reaction Ru(C6H6)(chd)* → Ru(chd)* + C6H6* on Al-terminated RuAl(100), chd: 1,3-cyclohexadiene | optB88-vdW//rev-vdW-DF2 (remark: this method puts whole depositions too far uphill) | reaction energy with each species adsorbed separately: -2.53 eV
gas-phase Si2H6 activation by Co(CH2CHCH2)(CO)2 through oxidative addition to yield Co(CH2CHCH2)(SiH3)2(CO)2 | PW6B95-D3(BJ)//ωB97X-D3(BJ) (remark: the same calculation in ωB97M-V missed its lab check on activation energies) | singlet TS enthalpy relative to isolated reactants (T = 298 K): 25.7 kJ/mol
WC-type TaN, Ta monovacancy | PBEsol (remark: not checked against measurements) | P_min, lowest principal value of the elastic dipole tensor Pij (P > 0 for expansion): -21.9 eV | intermediate eigenvalue of the elastic dipole tensor (positive for lattice expansion): -2.9 eV | elastic dipole tensor, max. principal value (> 0 for expansion): -2.9 eV
4H-SiC, Zn-for-Si substitution, most favourable atomic arrangement for each defect charge | r2SCAN (remark: not checked against measurements) | (-/2-) defect level above the top of the valence band: 1.06 eV | pressure coefficient of ε(-1/-2) − EV: 3 meV/GPa | pressure coefficient of the energy separation from the (-1/-2) level up to the CBM: -1 meV/GPa
Lu2AlSi2 (Immm), lattice parameters a < b < c | r2SCAN | unit cell dimension a: 3.997 Å | b-axis lattice constant: 5.622 Å | lattice parameter c: 8.396 Å; vs measured: a = 4.001, b = 5.662, c = 8.416 Å (single crystal, single-crystal X-ray diffraction, on the paper's own axes)
Cu (Fm-3m), Fe substituting for Cu at the unstable stacking fault for 1/6[11-2] slip on (111) | r2SCAN | Q_Bader(Fe), site nearest the fault plane: 0.43 e | nearest-neighbor distance of Fe on the site nearest the fault plane: 2.482 Å | iron Bader net charge away from the fault (bulk-like site): 0.42 e | shortest interatomic distance to Fe at a site far from the fault: 2.536 Å | relaxation volume at a bulk-like site far from the fault plane: 1.3 Å3
amorphous InGaZnO_x (In/Ga/Zn molar ratio 4/2/3), O atom (bonded to 2 In and 1 Ga; 2.92 Å from the defect) at interstitial H (charge +1; as a hydroxyl; nearest metals Zn at 2.3 Å, Zn at 2.4 Å, Zn at 2.4 Å, In at 2.5 Å and Ga at 3.0 Å) | r2SCAN (remark: not checked against measurements; a learned potential made the glass; without the cell's charged background, about 0.2 eV higher per unit of positive charge; with the core hole its sign may differ) | initial-state ΔBE(O 1s) vs. the O mean in the defect-free film: 0.40 eV | initial-state O 1s core-level binding energy shift relative to the same atom in the defect-free structure: 0.11 eV
amorphous In-Ga-Zn oxide (In:Ga:Zn = 3:1:2), O atom (neighbours Zn at 1.89 Å (which has 4 O), Zn at 1.99 Å (5 O), In at 2.15 Å (5 O), In at 2.39 Å (4 O); 3.57 Å from the defect) at an O vacancy (charge 0; the missing O was bonded to 2 In and 1 Ga; nearest metals In at 1.7 Å, In at 1.9 Å, Ga at 2.3 Å, In at 3.3 Å and In at 3.7 Å) | LAK on r²SCAN geometries (remark: such values missed their lab check; a learned potential made the glass; it may ionize in a larger cell) | ¹⁷O QCC (C_Q): 1.85 MHz | asymmetry parameter of the nuclear quadrupole interaction: 0.82